C26H10N4S4 (P-1): calculated and measured properties

Volume
- calculated, r2SCAN+D3(BJ): 11.63 Å³/atom
- calculated, r2SCAN+rVV10: 11.52 Å³/atom
- calculated, rVV10: 11.62 Å³/atom
- calculated, SevenNet-0+D3(BJ) (machine-learned potential): 11.88 Å³/atom
- lab: 12.22 Å³/atom (298 K, diffraction)